Task: estimate the HSE06@PBE result for OsPAs (Pmn21).
Answer: theoretical electronic band gap 1.3 eV

Task: estimate the r2SCAN+D4 result for Br<sub>2</sub>Cl<sub>3</sub>F<sub>3</sub> (No. 8) (-3.6% uniaxial deformation along [010]).
Answer: theoretical electronic band gap 1.7 eV

Task: estimate the HSE06@PBE result for WMoTe<sub>4</sub> (No. 164).
Answer: theoretical electronic band gap 1.1 eV

Task: estimate the GGA-PBEsol result for hexagonal antiperovskite NaBa<sub>3</sub>N.
Answer: theoretical electronic band gap 0.0 eV
Experimentally, it has a band gap of 0 eV (metallic, no gap).

Q: What does HSE give for a freestanding sheet of In<sub>2</sub>SbBr (in the unit cell of In<sub>2</sub>SbCl)?
A: The theoretical electronic band gap is 1.7 eV.

Q: What does HSE give for Ba<sub>4</sub>AlFeNb<sub>2</sub>O<sub>12</sub> (No. 38)?
A: The theoretical electronic band gap is 2.1 eV.

Q: What does DFT-LDA give for Si<sub>4</sub>CGe<sub>3</sub> (No. 6)?
A: The theoretical electronic band gap is 0.0 eV.

Q: What does DFT-LDA give for YIn4N5 (I4/m) (+1.5% biaxial strain in the (001) plane)?
A: The theoretical electronic band gap is 0.4 eV.

Task: estimate the DFT-LDA result for lead(IV) fluoride (No. 139) (2 GPa).
Answer: theoretical electronic band gap 1.8 eV

Task: estimate the rSCAN result for HfCrSb2 (P-3m1) (-1% biaxial strain in the (0001) plane).
Answer: theoretical electronic band gap 0.0 eV

Task: estimate the WC result for ruthenia (No. 136) (3 GPa).
Answer: theoretical electronic band gap 0.0 eV
Experiment gives RuO2 (P42/mnm) at ambient pressure a band gap of 0 eV (a metal, no gap).

Task: estimate the r²SCAN result for CdZnO<sub>2</sub> (No. 156) ((0001) plane strained biaxially by +4.5%, remaining dimensions unchanged).
Answer: theoretical electronic band gap 0.4 eV

Task: estimate the DFT-LDA result for Au<sub>2</sub>P<sub>3</sub> (No. 12).
Answer: theoretical electronic band gap 0.0 eV

Task: estimate the GGA-PBEsol result for In<sub>3</sub>AsSb<sub>2</sub> (No. 119) ((100)-plane biaxial strain: -0.75%).
Answer: theoretical electronic band gap 0.0 eV

Task: estimate the r2SCAN0 result for Hf<sub>2</sub>TiS<sub>6</sub> (No. 12).
Answer: theoretical electronic band gap 2.2 eV

Q: What does PBE+D3 give for Ga5AlN6 (R3)?
A: The theoretical electronic band gap is 2.1 eV.

Q: What does HSE give for Pb<sub>2</sub>SSe (No. 129)?
A: The theoretical electronic band gap is 0.7 eV.
Experiment gives PbS0.5Se0.5 (alloy, Fm-3m) a band gap of 0.33 eV (300 K).

Q: What does GGA-PBEsol give for NbZrCN (R3m) (on the lattice of HfZrCN)?
A: The theoretical electronic band gap is 0.0 eV.

Q: What does r²SCAN give for Hf<sub>3</sub>Nb<sub>5</sub>C<sub>2</sub>N<sub>6</sub> (No. 38) ((001)-plane biaxial strain: +1%)?
A: The theoretical electronic band gap is 0.0 eV.

Q: What does LAK give for InGaO<sub>3</sub> (No. 148) (-1.6% uniaxial deformation along [1-100])?
A: The theoretical electronic band gap is 2.5 eV.
Experimentally, unstrained InGaO3 (β-Ga2O3 type, C2/m) has a band gap of 3.3 eV (approximate).

Task: estimate the HSE06@PBE result for Na<sub>4</sub>H<sub>3</sub>F (No. 221) (-1% uniaxial deformation along [110]).
Answer: theoretical electronic band gap 5.0 eV

Task: estimate the GW (G0W0 from PBE) result for SnSSe (No. 164).
Answer: theoretical electronic band gap 1.3 eV
Experimentally, SnSSe (alloy, P-3m1) has a band gap of 1.59 eV (nanostructure, diffuse reflectance).

Q: What does HSE06@PBE give for BiSbSeTe<sub>2</sub> (No. 8)?
A: The theoretical electronic band gap is 0.5 eV.

Task: estimate the GW (G0W0 from LDA) result for NaI (Fm-3m) (+0.8% biaxial strain in the (110) plane).
Answer: theoretical electronic band gap 5.6 eV
In the lab, unstrained NaI (Fm-3m) shows an optical gap of 5.6 eV (lowest absorption peak).